| Compound | Space group | Case | Functional | Remark | Bulk modulus K [GPa] | observed |
|---|---|---|---|---|---|---|
| MgSiN2 | P3m1 | - | DFT (PBE) | - | 150 | MgSiN2 (Pna21): bulk modulus = 184 GPa (powder) |
| rhombohedral AgCu3O2 | R-3m, No. 166 | - | DFT (PBEsol) | - | 89 | - |
| rhombohedral IMg2P | R3m, No. 160 | with the lattice vectors of Mg2PBr | PBE+D3(BJ) | - | 44 | - |
| germanium-I | - | - | PW91 | - | 59 | bulk modulus = 75.2 GPa (diamond, 300 K) |
| hexagonal sodium antimonide (Na3Sb) | P63/mmc, No. 194 | with the lattice vectors of Na3As | DFT (PBEsol) | - | 38 | - |
| cubic potassium hexaiodorhenate (K2ReI6) | Fm-3m, No. 225 | - | r2SCAN meta-GGA | not the ground state | 12 | - |
| hexagonal IN2ScV2 | P-6m2, No. 187 | - | PET-MAD-S 1.6 (machine-learned potential) | - | 139 | - |
| HfMoN | I-4m2 | - | PET-OMAD-S (machine-learned potential) | - | 217 | - |
| monoclinic CoNi3Pt4Si8 | Pm, No. 6 | - | PET-OMat-S (machine-learned potential) | - | 171 | - |
| zinc-blende indium phosphide | F-43m, No. 216 | - | DFT (PBE) | - | 60 | bulk modulus = 71 GPa (from measured elastic constants) |
| Zr5TiN6 | Pmmm | - | PET-OMat-S (machine-learned potential) | - | 238 | - |
| cubic C4HfTa3 | Pm-3m, No. 221 | - | DFT (PBE) | - | 305 | - |
| CaSc2Sn2 | P4mm | - | PET-OMAD-S (machine-learned potential) | - | 31 | - |
| bcc vanadium | - | - | DFT (PBE) | - | 183 | bulk modulus = 158.9 GPa (X-ray diffraction in a diamond anvil cell) |
| trigonal SSeZr | P-3m1, No. 164 | - | DFT-LDA | - | 40 | - |
| hexagonal C12LiZn | P6/mmm, No. 191 | - | GFN1-xTB (tight binding) | - | 117 | - |